* Ni2SnGe (space group Pbcm): r2SCAN computed band gap 0.00 eV
* intermetallic LaNiGa (space group #12): r2SCAN compression modulus 66 GPa
* intermetallic Ca2NiCu3Sn4 (space group #115): r2SCAN zz component of the Ca electric-field-gradient tensor in its principal axis system 0.63 ×10²¹ V/m², EFG asymmetry parameter η at the Ca site 0.48, magnitude of e²qQ/h at the Ca site 0.624 MHz, highest Ca NQR frequency 0.130 MHz
* RaSe2 (radium selenide) (space group #15): r2SCAN+rVV10 average net Bader charge per Ra atom 1.50 e, average net Bader charge per Se atom -0.75 e
* Ca2HfNbN4 (calcium hafnium niobium nitride) (space group #10): r2SCAN unscreened plasma energy of the conduction electrons 4.08 eV, minimum principal-axis bare plasma energy ħω_p,min 3.65 eV, lowest bulk plasmon energy 1.60 eV, transparency bandwidth above the plasmon resonance 0.77 eV, percentage of solar radiation absorbed by an opaque slab 63 %, daylight transmittance of a 10 nm film 80 %
* BaYFeO4 (barium yttrium iron oxide) (space group #62): r2SCAN+U electron band mass 8.00 m₀
* intermetallic V3Cr8Al (space group #156): r2SCAN maximum ρλ over the transport axes 29.0 ×10⁻¹⁶ Ω m²
* KCl5 (potassium chloride) (space group #8): r2SCAN+rVV10 hole DOS effective mass 2.6 m₀, valence-band effective DOS at 300 K 1e+20 per cm³, energy separation between the two highest valence bands 0.32 eV
* Cr2ZrO8 (chromium zirconium oxide) (space group #164): r2SCAN+rVV10 magnitude of e²qQ/h at the Zr site 10.6 MHz, highest Zr NQR frequency 3.19 MHz
* LaPt2B (lanthanum platinum boride) (space group #180): r2SCAN mean atomic volume 17.8 Å3/atom; vs experiment: volume = 17.38 Å³/atom (diffraction)
* trizinc diphosphate (space group #14): HSE06 computed minimum direct energy gap 5.69 eV, computed band gap with SOC 5.14 eV
* USiSe (space group I4/mmm): r2SCAN L* (CIELAB colour) 69, a* (CIELAB colour) 0.00, CIELAB b* (+ yellow, − blue) 3, chroma in the CIE L*a*b* colour space 3
* Cs2SrThSe4 (cesium strontium thorium selenide) (space group #10): r2SCAN+rVV10 average atomic basin volume of cesium from Bader analysis 39.2 Å3, average atomic basin volume of strontium from Bader analysis 19.7 Å3, average atomic basin volume of thorium from Bader analysis 22.6 Å3, average atomic basin volume of selenium from Bader analysis 40.8 Å3
* Ca8RhBi2 (space group C2/m): r2SCAN DOS at the Fermi level (SOC included) 0.39 per eV per atom
* Na3NpPu3S8 (space group R-3m): r2SCAN+rVV10 electron band mass 4.10 m₀
* La3Ag4In7 (space group C2/m): r2SCAN n(In 5s) per atom summed over filled states 1.2, occupied In 5s band center relative to the Fermi level -5.60 eV, n(In 5p) per atom summed over filled states 2.2, occupied In 5p band center relative to the Fermi level -2.51 eV